DFT results

Crystal & Symmetry & System & Method & Remark & Result & lab value \\
\hline
NbWSi4 & P21/m & +1.2% biaxial strain in the (001) plane & PBEsol & - & volume 14.2 Å³ per atom & - \\
rock-salt ScN & Fm-3m & - & MACE-MPA-0 (machine-learned potential) & - & highest zone-centre vibration of the computed cell 531.0 cm⁻¹ & - \\
Hg2SSe & P3m1 & - & SevenNet-l3i5 (machine-learned potential) & - & shear modulus (Hill average) 12.33 GPa; Young's modulus (Hill average) 33.90 GPa; elastic constant C11 61.99 GPa; elastic constant C12 39.67 GPa; elastic constant C13 32.82 GPa; elastic constant C33 71.10 GPa & - \\
silver bismuth oxide AgBiO2 & P4mm & - & PBE+D3(BJ) & - & energy of formation -0.60 eV per atom & - \\
Al-Cu compound Al2Cu & P-3m1 & - & r²SCAN & - & volume 14.3 Å³ per atom & Al2Cu (I4/mcm): volume = 14.96 Å³/atom (diffraction) \\
La-Pd-Ir-Ga compound La2Pd3IrGa4 & P4mm & - & PET-MAD-S 1.6 (machine-learned potential) & - & elastic constant C44 24.56 GPa; Poisson's ratio (Hill average) 0.426; longitudinal speed of sound in a polycrystal 3.687 km/s; transverse speed of sound in a polycrystal 1.326 km/s; elastic Debye temperature 166.8 K & - \\
Ru-Ag compound RuAg & P4/mmm & - & PBEsol & without LO-TO splitting & top optical phonon 215 cm⁻¹ & - \\
Ti-Nb-Ni-Al compound TiNbNi3Al3 & R3m & - & PET-OMat-S (machine-learned potential) & - & lowest optical phonon at the zone centre (negative if imaginary) 82.96 cm⁻¹ & - \\